With DFT-PBEsol, we obtain for the (010) surface plane of VTaO₄ (No. 65) (10.0 Å film) a DOS near EF (about ±0.2 eV) of 0.538 states/eV per atom, a near-EF spin polarization of 88.80 % and a maximum local spin moment of 1.335 Bohr magnetons.
With DFT-r2SCAN, we obtain for the (100) surface plane of Co₂AgCu₄ (No. 12) (15.8 Å film) a DOS near EF (about ±0.2 eV) of 0.546 states/eV per atom, a near-EF spin polarization of -49.15 % and a maximum local spin moment of 2.006 Bohr magnetons.
Calculations on the (110) surface of Fe5Co4Ni (P4/mmm) (4.0 Å film) with WC yield a DOS near EF (about ±0.2 eV) of 0.754 states/eV per atom, a near-EF spin polarization of -50.35 % and a maximum local spin moment of 2.958 Bohr magnetons.
Calculations on the (010) surface plane of ordered Zr₀.₅Ti₀.₅Si₂ (No. 59) (7.2 Å film) with DFT (LDA) yield a DOS near EF (about ±0.2 eV) of 0.360 states/eV per atom.
Calculations on the (100) surface plane of umangite (Cu₃Se₂) (6.2 Å film) with r2SCAN+D3(BJ) yield a DOS near EF (about ±0.2 eV) of 0.679 states/eV per atom.
With DFT-PBE, we obtain for the (110) surface of Hf6C5 (C2/m) (4.7 Å film) a DOS near EF (about ±0.2 eV) of 0.737 states/eV per atom.
Calculations on LaIn₃ (No. 221) with DFT-PBE yield a DOS near EF (about ±0.2 eV) of 0.566 states/eV per atom.
Calculations on the (110) surface plane of MoReS₂Te₂ (No. 44) (15.0 Å film) with RPBE yield a DOS near EF (about ±0.2 eV) of 0.304 states/eV per atom.
With DFT-PBEsol, we obtain for the (110) surface of RuCoAl2 (P4/mmm) (8.2 Å film) a DOS near EF (about ±0.2 eV) of 0.890 states/eV per atom.
Calculations on a sheet of SnCuO2 (P4mm) (4 layers) with PBE+D3(BJ) (remark: doubtful) yield a DOS near EF (about ±0.2 eV) of 0.417 states/eV per atom.
Calculations on the (100) surface of Ni2Si (Pnma) (5.0 Å film) with DFT-PBE yield a DOS near EF (about ±0.2 eV) of 0.732 states/eV per atom.
With DFT-PBEsol, we obtain for the (001) surface plane of Al₂Cu (No. 10) (13.2 Å film) a DOS near EF (about ±0.2 eV) of 0.358 states/eV per atom.
Calculations on the (001) surface plane of Nb₅Sb₄ (No. 87) (5.4 Å film) with DFT-PBEsol yield a DOS near EF (about ±0.2 eV) of 0.782 states/eV per atom.
Calculations on the (001) surface plane of Pt₂Pd₃ (No. 71) (20.9 Å film) with DFT-PBE yield a DOS near EF (about ±0.2 eV) of 2.071 states/eV per atom.
With DFT-r2SCAN, we obtain for the (001) surface plane of PdSi (No. 198) (7.2 Å film) a DOS near EF (about ±0.2 eV) of 0.303 states/eV per atom.
Calculations on the (001) surface of rock-salt InAs (Fm-3m) (14.4 Å film) with PBE+D3(BJ) yield a DOS near EF (about ±0.2 eV) of 0.642 states/eV per atom.
Calculations on the (001) surface of MnP-type NiSi (Pnma) (5.6 Å film) with DFT-PBE yield a DOS near EF (about ±0.2 eV) of 0.658 states/eV per atom.
Calculations on a two-dimensional structure of ZrCl (No. 166) (3 layers) with DFT (LDA) (remark: doubtful) yield a DOS near EF (about ±0.2 eV) of 0.252 states/eV per atom.
With r2SCAN+rVV10, we obtain for LaMnSi2 (Cmcm) a DOS near EF (about ±0.2 eV) of 0.291 states/eV per atom, a near-EF spin polarization of -7.84 % and a maximum local spin moment of 2.134 Bohr magnetons. When it is measured, the ordered moment is 2.07 μB (for Mn, 2 K, neutron powder diffraction).
Calculations on the (10-10) surface plane of CaHgSb (No. 189) (20.7 Å film) with DFT-PBEsol (remark: doubtful) yield a DOS near EF (about ±0.2 eV) of 0.267 states/eV per atom.
With DFT-r2SCAN, we obtain for TiAl (No. 12) a DOS near EF (about ±0.2 eV) of 0.622 states/eV per atom and an average band velocity magnitude at EF of 3.444 10⁵ m/s.
With DFT-PBE, we obtain for the (11-20) surface plane of ordered W₀.₅Mo₀.₅N (No. 156) (4.4 Å film) a DOS near EF (about ±0.2 eV) of 0.415 states/eV per atom.
With DFT (LDA), we obtain for a two-dimensional structure of TaSnSe₄ (No. 10) (2 layers) (remark: doubtful: the cells may differ in a second way, such as a distortion that only some of them made, so their differences needn't come from the stated change) a DOS near EF (about ±0.2 eV) of 0.402 states/eV per atom.
Calculations on the (111) surface of fluorite-type PtAl2 (Fm-3m) (6.8 Å film) with RPBE yield a DOS near EF (about ±0.2 eV) of 0.464 states/eV per atom.